DFT results

When the (0001) surface of MnIr3 in P63/mmc is calculated with r²SCAN (remark: on (0001), next to Ir and Mn), the ΔE‡_diss(N2*, r²SCAN) is 2.24 eV, the N2 dissociation barrier starting from the gas-phase molecule at the r2SCAN level is 1.51 eV, the E_FS(N2 dissociation, adjacent fragments, r²SCAN) is -0.83 eV and the energy of the N2 dissociation transition state with the r2SCAN functional is 1.510 eV.
We ran r²SCAN+U on TiV2MoO10 in P21 and found that its formation enthalpy is -2.40 eV atom⁻¹.
We ran HSE on Al22 Mg7 O40 in C2 and found that its computed minimum direct band gap is 6.41 eV.
We ran r²SCAN on Be2 Mg4 N6 Sr3 in C2/m and found that its ρ is 3.93 g cm⁻³, its decomposition energy ΔE_d (compound minus competing phases) is 163 meV per atom and its energy of cohesion is 4.06 eV atom⁻¹.
We ran r²SCAN+rVV10 on Ga7 Ge3 K3 in P4/nmm and found that its magnetic moment per atom is 0.00 μB/atom.
We ran r²SCAN on Mg1 N4 Re1 Sc1 in Imma and found that its magnetic moment per atom is 0.00 μB/atom.
We ran r²SCAN on Al4 Mg19 Ra6 in F-43m and found that its ρ is 3.73 g cm⁻³ and its energy of cohesion is 1.97 eV atom⁻¹.
We ran r²SCAN+rVV10 on Bi1 Cd2 Te4 in R-3m and found that its magnetic moment per atom is 0.00 μB/atom.
When a neutral V(O) center in Ag3 Al4 La1 O12 in Im-3 is calculated with r²SCAN, the change in net magnetic moment per vacancy is 0.00 Bohr magnetons.
We ran r²SCAN on P1 Pd2 in Pa-3 and found that its magnetic moment per atom is 0.00 μB/atom.
When karelianite (V2O3) is calculated with HSE, the computed energy band gap is 2.05 eV. Experimentally, V2O3 (C2/c) has a band gap of 0.6 eV (at an unstated temperature).
When Ge5 Mn6 Pd7 in Imm2 is calculated with r²SCAN, the mean atomic volume is 15.3 Å^3/atom.